{"compound": "InGa4AlSb6(010) surface", "space_group": "Cm", "system": "13.1 Å thick film", "method": "HISS+SOC", "electron affinity (EA) [eV]": 3.8}
{"compound": "YGa2AlN4", "space_group": "Pmm2", "method": "PET-MAD-S 1.6 (machine-learned potential)", "formation energy [eV per atom]": -1.1}
{"compound": "CaNi4Ga8", "space_group": "C2/m", "system": "zinc on the nickel site, 1/8 substitution", "method": "BEEF-vdW", "remark": "doubtful: it includes the strain energy of another functional's geometry", "substitution energy E_sub [eV]": 1.0}
{"compound": "AgInSe2", "space_group": "Pna21", "method": "r2SCAN", "V/N [Å³/atom]": 28, "experiment": "AgInSe2 (I-42d): volume 27.00 Å³/atom (diffraction)"}